Computed values

When tetragonal TiNbBa2O6 (space group P4/mmm) (sheared by +1.8% between the [100] and [001] axes) is calculated with GGA-PBEsol, the calculated E_g is 0.00 eV.
When rhombohedral BiNaSe2 (space group R3m) (using the CuBiSe2 cell parameters) is calculated with GGA-PBE, the calculated E_g is 0.45 eV.
We ran r²SCAN on monoclinic Cs4P2S5 (space group Cm) (using the Cs4V2S5 cell parameters) and found that its calculated E_g is 2.23 eV.
As measured, unstrained AlN (hexagonal, P63mc) has a band gap of 6.28 eV (0 K). When wurtzite AlN (space group P63mc) (-3% uniaxial strain along [11-20]) is calculated with PBE+D3(BJ), the calculated E_g is 4.16 eV.
We ran HSE06@PBE on orthorhombic SnSiO4 (space group Pmn21) (-1% (001) biaxial strain) and found that its calculated E_g is 3.67 eV.
Measurements on TiO2 (I41/amd) find a band gap of 3.2 eV (anatase, bulk value). When anatase (TiO2) is calculated with LDA (VWN), the calculated E_g is 2.03 eV.
When trigonal AgNi2Rh (space group P3m1) is calculated with GGA-PBEsol, the calculated E_g is 0.00 eV.
As measured, unstrained ZnS (2H, P63mc) has a band gap of 3.91 eV (2 K, gap at Gamma). When wurtzite ZnS (space group P63mc) (-0.75% biaxial strain in the (10-10) plane) is calculated with GGA-PBEsol, the calculated E_g is 2.18 eV.
We ran LDA on trigonal Al3In3N4P2 (space group P3m1) (using the In3Al3N4As2 cell parameters) and found that its calculated E_g is 0.00 eV.
When K3NaCr2O8 (space group P-3m1) is calculated with HSE, the calculated E_g is 4.24 eV.
We ran HSE06@PBE on monoclinic Al5InP6 (space group Cm) (uniaxial [010] strain of -3%) and found that its calculated E_g is 2.17 eV.
We ran rev-vdW-DF2 on trigonal PtSnS2Se2 (space group P-3m1) and found that its calculated E_g is 0.28 eV.
We ran HSEsol on orthorhombic NbTaP2 (space group Imm2) (uniaxial [010] strain of +0.75%) (remark: doubtful: the step to a band edge, which was taken from another method's bands, may not hold here) and found that its calculated E_g is 0.00 eV.
We ran HSEsol on monoclinic Sn4S3Se5 (space group Cm) (biaxially strained by +2% in the (100) plane, cell otherwise fixed) and found that its calculated E_g is 1.20 eV.
Experimentally, Si3N4 (amorphous) has a band gap of 5.0 eV (approximate value). We ran GGA-PBE on beta-Si3N4 (initial symmetry P63/m) and found that its calculated E_g is 4.31 eV.
Experimentally, unstrained Ba2ZrTiO6 (alloy, Pm-3m) has a band gap of 3.3 eV (diffuse reflectance). We ran HSE03 on Ba2ZrTiO6 (space group Fm-3m) (-2% biaxial strain in the (001) plane) and found that its calculated E_g is 3.68 eV.